First-principles data

vdW-DF gives the (001) surface plane of CoWP (space group Pnma, No. 62) (6.7 Å film) a surface energy per unit area of 2.26 J m⁻².
DFT (LDA) predicts that the (101) surface plane of gamma titanium aluminide (11.5 Å film) has an average DOS within approximately ±0.2 eV of the Fermi level of 1.220 states/eV per atom.
DFT-PBE predicts that the (11-20) surface plane of PtNiCuAl2 (space group P3m1, No. 156) (6.1 Å film) has a WF of 4.45 eV.
r2SCAN+D3(BJ) gives a nanosheet of 2H-niobium diselenide (space group P6_3/mmc, No. 194) (1 layer) a WF of 5.70 eV. In the lab, NbSe2 (P63/mmc) shows a work function of 5.9 eV.
DFT-PBEsol gives calcium orthostannate (Ca2SnO4) (space group Pbam, No. 55) a volume per atom of 12.9 Å^3/atom. Measurements on Ca2SnO4 (Pbam) find a volume of 13.02 Å³/atom (diffraction).
DFT-PBEsol gives Sr3CaAs2H2 (space group Fmmm, No. 69) a computed band gap of 0.00 eV.
optB88-vdW predicts that a neutral zinc antisite on the tin site in chalcopyrite zinc tin phosphide (32-atom cell) has a computed largest E_g near the Fermi energy of 0.747 eV and a computed HOMO-LUMO energy gap ΔE_HL of 0.000 eV. When undoped ZnSnP2 (I-42d) is measured, the band gap is 1.68 eV.
DFT-r2SCAN gives a neutral Ru vacancy in RuCoAl2 (space group P4/mmm) (32-atom cell, from the pure elements) a formation enthalpy of 1.86 eV.
DFT (LDA) predicts that Zr5C2N3 (space group R-3m, No. 166) has an average DOS within approximately ±0.4 eV of the Fermi level of 0.261 states/eV per atom.
DFT-PBEsol gives the (010) surface of WSiGe (space group Pmmn) (12.1 Å film) (remark: doubtful: it includes the strain energy of another functional's geometry) a surface energy per unit area of 2.23 J m⁻².
PBE+D3(BJ) predicts that As4P3I3 (space group Cm) has an average spacing between neighboring layers of 7.063 Å.
HSEsol gives SnPbS2 (space group P4/mmm) (remark: doubtful: it includes the strain energy of another functional's geometry) a formation energy referenced to the Fm-3m phases of PbS and SnS of 20.72 meV/atom.
DFT-PBE gives Co5AgPd (space group P2_1/m, No. 11) a formation energy per atom of 0.19 eV atom⁻¹.
DFT-r2SCAN predicts that Ba2F2ClI (space group P4mm) has a static relative permittivity of 8.3.
DFT-PBEsol predicts that a (10-10) film of CaGa2 (about 8 Å thick, with In for the outermost Ga) has a WF of 4.35 eV.
rev-vdW-DF2 predicts that the (110) surface plane of rock-salt indium phosphide (3.9 Å film) has an average DOS within approximately ±0.2 eV of the Fermi level of 0.312 states/eV per atom.
PET-OMat-S+D3(BJ) (machine-learned potential) predicts that a neutral phosphorus antisite on the gallium site (site 1 of 2) in Ga2AlP3 (space group P3m1, No. 156) (24-atom cell, from the pure elements) has a formation enthalpy of 2.40 eV.
DFT (LDA) predicts that a neutral In vacancy (4-fold site) in In2Al4N5P (space group P3m1) (36-atom cell, from the pure elements) (remark: doubtful: it includes the strain energy of another functional's geometry) has a formation enthalpy of 5.41 eV.
PET-OMat-S (machine-learned potential) predicts that the (001) surface of LuTaO4 (space group P2/c) (7.9 Å film) has a surface energy per unit area of 1.36 J m⁻².
DFT-PBEsol gives In substituting for Si (site 2 of 2) in PtNiSi2 (space group Pmn21) (6.25% In) an average DOS within approximately ±0.4 eV of the Fermi level of 0.284 states/eV per atom.
DFT-PBEsol gives a neutral zinc vacancy in perovskite potassium zinc fluoride (35-atom cell) a computed largest E_g near the Fermi energy of 4.957 eV and a computed HOMO-LUMO energy gap ΔE_HL of 0.000 eV.
DFT-PBE predicts that the (11-20) surface plane of InGaNAs (space group R3m, No. 160) (5.6 Å film) has a VBM depth below vacuum of 4.70 eV.
DFT-r2SCAN gives a neutral silicon vacancy (site 1 of 4) in GeSi2N4 (space group Pm, No. 6) (28-atom cell) a M_tot per cell of 4 μ_B and a largest local magnetic moment (spin contribution) of 0.695 μ_B.
DFT-PBE gives the (010) surface plane of SnSi2CGe2 (space group Cm, No. 8) (7.4 Å film) an EA of 4.28 eV.